DFT results

BLYP run on rhombohedral RhPt [R-3m, no. 166], (11-20) slab, 9.7 Å thick film (remark: doubtful: it includes the strain energy of another functional's geometry) finished: specific surface energy = 1.53 J/m^2
PBE run on trigonal Ce2S2Te [P-3m1, no. 164] finished: theoretical energy gap between occupied and unoccupied states = 0.000 eV
PBE+D3(BJ) run on 1T-Nb2CS2 [P-3m1], sheet, 3 layers finished: cleavage energy = 0.57 J/m^2
PBEsol run on monoclinic GST225 [Cm, no. 8], (010) slab, 9.0 Å thick film finished: specific surface energy = 0.28 J/m^2
PBEsol run on Hg3Zn2CdS3Se3 [P31m], (10-10) surface, 12.4 Å film finished: ionization potential (IP) = 5.69 eV
PET-OMAD-S (machine-learned potential) run on Hf2ReZn [Fm-3m] finished: heat of formation = -0.29 eV atom⁻¹
r2SCAN run on monoclinic MoReS2Se2 [Cm, no. 8], 2D sheet, 2 monolayers finished: DOS within ~0.2 eV of E_F = 0.425 states/eV per atom
PBE+D3(BJ) run on monoclinic indium(II) sulfide [C2/m, no. 12], 2D sheet, 2 monolayers finished: ionization potential (IP) = 5.81 eV
HSE06@PBE run on rhombohedral ordered NaCl0.5Br0.5 [R-3m, no. 166], (11-20) slab, 4.0 Å thick film finished: EA = 1.81 eV
PBEsol run on wurtzite mercury(II) telluride [P63mc, no. 186], (10-10) slab, 4.0 Å thick film finished: EA = 4.03 eV; vs experimental value: HgTe (F-43m): electron affinity = 5.5 eV
r2SCAN run on alpha-molybdenum(IV) telluride, 2D sheet, 3 monolayers finished: EA = 3.93 eV; vs experimental value: MoTe2 (P63/mmc): electron affinity = 4.14 eV (film, 5.6 nm, UPS valence edge combined with the Tauc gap)
HSE06@PBE run on monoclinic K2GeAs2 [C2/c, no. 15], Sn atom occupying an As lattice site, on 1 of 12 sublattice sites finished: total magnetization of the cell = 1 Bohr magnetons, maximum local spin moment = 0.172 Bohr magnetons
r²SCAN+D3(BJ) run on skippenite (Bi2Se2Te), neutral Se vacancy, 35-atom supercell, referenced to the pure elements finished: E_form = 1.91 eV
PBEsol run on rhombohedral ordered Ta0.5Nb0.5Fe2Al [R-3m, no. 166], (11-20) slab, 8.4 Å thick film (remark: doubtful) finished: work function = 4.63 eV
LDA run on trigonal HgCd2S2Se [P3m1, no. 156], (11-20) slab, 8.5 Å thick film finished: ionization potential (IP) = 5.98 eV
MACE-MPA-0 (machine-learned potential) run on orthorhombic ordered CsPbCl1.5I1.5 [Pmmm, no. 47] finished: highest Γ-point phonon frequency of the simulation cell = 209.0 cm⁻¹